HSEsol gives the (100) surface of Pd6CuZn2 (space group Fmmm) (8.0 Å film) (remark: doubtful: it includes the strain energy of another functional's geometry) a surface energy per unit area of 1.69 J m-2.

DFT-LDA gives MgMo2Si2 (space group P4/mbm) a DOS near EF (about ±0.4 eV) of 0.259 states/eV per atom.

hybrid DFT (HSE06) predicts that a (100) surface slab of Ca₂Ni₂Ge (about 9 Å thick (on the ordered crystal's own axes), with Ba for the outermost Ca) has a computed energy band gap of 0.00 eV.

hybrid DFT (HSE06) predicts that the (112̄0) surface of Ni₂CuIn₂ (space group P3m1, no. 156) (8.4 Å film) has a work function Φ of 4.32 eV.

HSE12s gives the (010) surface of FeBi₂SnO₆ (space group P2₁/c, no. 14) (9.0 Å film) a total magnetic moment per atom of 0.40 Bohr magnetons per atom.

PET-MAD-S 1.6 (machine-learned potential) predicts that the (100) surface of RhAu₃Cu₄ (space group C2/m, no. 12) (6.0 Å film) has a surface energy per unit area of 1.58 J m-2.

hybrid DFT (HSE06) gives In4AlPSb4 (space group I-4m2) a cell parameter a of 4.479 Å, a c-axis lattice parameter of 31.73 Å, a ρ_calc of 5.240 g/cm³, a mean distance to the closest neighbouring atom of 2.715 Å and a mean nearest-neighbour (NN) distance of phosphorus for a coordination number of 4 of 2.629 Å.

DFT (r2SCAN) gives a substitutional yttrium impurity at the tin site in Cr3Si-type Mo₃Sn (1 in 8) a cell parameter a of 5.114 Å, an avg. dopant–NN distance (12 neighbors) of 2.911 Å and a relative change in mean atomic volume of 1.226 %.

DFT (PBEsol) predicts that a neutral rhodium antisite on the hafnium site in Hf₂RhAl₃ (space group R3̄m, no. 166) (24-atom cell, from the pure elements) has an E_form of -0.17 eV.

r²SCAN+rVV10 gives a substitutional lead impurity at the gallium site (site 2 of 2) in hexagonal Ga₂S₃ (space group P6₁, no. 169) (1 in 12) a total spin magnetic moment of the cell of 1 μB and a maximum site-projected spin moment of 0.245 μB.

hybrid DFT (HSE06) gives the (010) surface of Ag2HgGeS3Se (space group Cm) (7.9 Å film) a conduction band minimum below the vacuum level of 4.28 eV.

DFT (r2SCAN) predicts that YPdGa₂Al₄ (space group P4/mmm, no. 123) has a cell parameter a of 4.174 Å and a c-axis lattice parameter of 8.294 Å.

rMS-RPBEl gives Ru₃CuAl₄ (space group P4/mmm, no. 123) a DOS near EF (about ±0.4 eV) of 0.398 states/eV per atom.

hybrid DFT (HSE06) gives the (101) surface of LaRhPF (space group P4/nmm, no. 129) (10.7 Å film) a computed energy band gap of 0.00 eV.

DFT (r2SCAN) predicts that Cu₅SnAs (space group P4/mmm, no. 123) has a cell parameter a of 4.033 Å and a c-axis lattice parameter of 6.267 Å.

MACE-MPA-0 (machine-learned potential) predicts that the (100) surface of Ni₂CuAl (space group I4/mmm, no. 139) (3.7 Å film) has a surface energy per unit area of 1.89 J m-2.

DFT (r2SCAN) gives a substitutional zinc impurity at the gallium site in GaNbO₄ (space group C2/m, no. 12) (25% Zn) a computed largest energy gap near the Fermi level of 3.494 eV and a computed HOMO-LUMO energy gap ΔEHL of 0.287 eV.

PET-OMat-S+D3(BJ) (machine-learned potential) predicts that the (110) surface of half-Heusler LiGaSi (16.4 Å film) has a surface energy per unit area of 1.09 J m-2.

DFT-LDA predicts that a 2D sheet of CoSeS (space group P3m1, no. 156) (3 layers) (remark: doubtful) has a work function Φ of 5.47 eV.

AK13 predicts that a substitutional phosphorus impurity at the selenium site (site 2 of 3) in Zn₅S₂Se₃ (space group Cm, no. 8) (1 in 9) has a computed largest energy gap near the Fermi level of 2.783 eV and a computed HOMO-LUMO energy gap ΔEHL of 0.000 eV. In experiments on ZnS0.4Se0.6 (alloy, F-43m), the band gap is 2.83 eV (film, optical transmittance).

DFT (PBEsol) predicts that the (100) surface of NaCd₂InS₄ (space group I4̄2m, no. 121) (12.1 Å film) has a conduction band minimum below the vacuum level of 4.45 eV.

PET-OMat-S (machine-learned potential) gives Hf₄GeSi (space group P4/mcc, no. 124) a stiffness matrix element C44 of 106.7 GPa, a νH of 0.227, a longitudinal wave velocity of the polycrystalline aggregate of 4.619 km s⁻¹, a shear sound speed (polycrystalline) of 2.744 km s⁻¹ and an elastic Debye temperature θD of 338.5 K.

DFT (r2SCAN) predicts that Cd₂SnGeP₂As₂ (space group C2, no. 5) has a B0 of 63 GPa.

DFT (PBEsol) gives Ca3Mg3Ni4O12 (space group Cmmm) (remark: doubtful: the cell and its end members may not have kept one structure) a Ca₃Ni₂O₆–Mg₃Ni₂O₆ mixing energy (I4/mmm endmembers as reference) of 17.56 meV atom⁻¹.

hybrid DFT (HSE06) predicts that a substitutional vanadium impurity at the tin site (next to 2 S and 4 Te) in TiSn₃S₄Te₄ (space group C2, no. 5) (1 in 6) has a DOS near EF (about ±0.4 eV) of 0.214 states/eV per atom.

DFT (r2SCAN) gives the (110) surface of Rh5Pd (space group P4/mmm) (7.6 Å film) a surface energy per unit area of 2.50 J m-2.

DFT (r2SCAN) gives Sc4CoRu3C8 (space group I-42m) a ρ_calc of 5.900 g/cm³, a mean distance to the closest neighbouring atom of 1.772 Å, a cell parameter a of 4.943 Å, a c-axis lattice parameter of 14.70 Å, a mean nearest-neighbour (NN) distance of ruthenium for a coordination number of 4 of 2.147 Å and a mean nearest-neighbour (NN) distance of cobalt for a coordination number of 4 of 2.018 Å.

hybrid DFT (HSE06) predicts that a neutral sulfur antisite on the tellurium site in Zn₃S₂Te (space group Imm2, no. 44) (30-atom cell, from the pure elements) has an E_form of -0.73 eV.

DFT (PBEsol) gives the neutral hydrogen interstitial in Ta₄CN (space group C2/m, no. 12) (36-atom cell, from the pure elements) an E_form of -0.04 eV.

GW (G₀W₀@r²SCAN) predicts that As substituting for O (site 2 of 7) in Mg2V2O7 (space group P-1) (7.14% As) has a computed HOMO-LUMO energy gap ΔEHL of 1.924 eV.

DFT (PBEsol) predicts that a substitutional sulfur impurity at the oxygen site (site 2 of 3) in double perovskite LiLa₂MoO₆ (1 in 24) has a total spin magnetic moment of the cell of 4 μB and a maximum site-projected spin moment of 0.619 μB.

PET-OMAD-S (machine-learned potential) gives Ag₂ZnIn₂S₅ (space group Cm, no. 8) (remark: without LO-TO splitting) a maximum zone-center phonon frequency (no LO-TO splitting) of 342 cm^-1.